{"formula": "ZnGeN2", "sg": "No. 160", "case": "+1% axial strain in the [0001] direction", "xc": "PET-OMAD-S+D3(BJ) (machine-learned potential)", "energy relative to the unstrained cell [meV/atom]": 0.935, "uniaxial stress, positive in tension [GPa]": 2.726}
{"formula": "lithium copper aluminum arsenide (Li2CuAlAs2)", "sg": "No. 160", "case": "5 GPa", "xc": "PET-OMat-S (machine-learned potential)", "volume [Å³/atom]": 16}
{"formula": "Hf2TiVO8", "sg": "Cm", "xc": "DFT-PBEsol", "theoretical band gap [eV]": 0.0}
{"formula": "2H-Ag", "xc": "DFT-PBEsol", "lattice constant a [Å]": 2.866, "lattice constant c [Å]": 4.698, "density [g/cm³]": 10.72, "mean distance to the nearest neighbour [Å]": 2.866, "experiment": "a = 2.93, c = 4.79 Å (diffraction); Ag (phase not stated): density = 10.5 g/cm³ (293 K, cubic)"}
{"formula": "ZnSnO2", "sg": "I4mm", "xc": "SevenNet-l3i5+D3(BJ) (machine-learned potential)", "lowest optical phonon at the zone centre (negative if imaginary) [cm⁻¹]": 129.7}
{"formula": "ordered MoSe1.5Te0.5", "sg": "No. 156", "case": "-1.5% [11-20] uniaxial strain, lateral dimensions fixed", "xc": "PBE+D3(BJ)", "mean distance to the nearest neighbour [Å]": 2.553, "shortest distance from Te to its first shell of neighbours [Å]": 2.697, "longest distance from Te to its first shell of neighbours [Å]": 2.705}
{"formula": "sodium oxide (NaO)", "sg": "No. 71", "case": "(010) in-plane biaxial strain of -3.6%", "xc": "DFT-PBE", "electron effective mass [m_e]": 0.76}
{"formula": "ReSnS2Se2", "sg": "P3m1", "xc": "DFT (LDA)", "magnetic moment [μB/atom]": 0.1}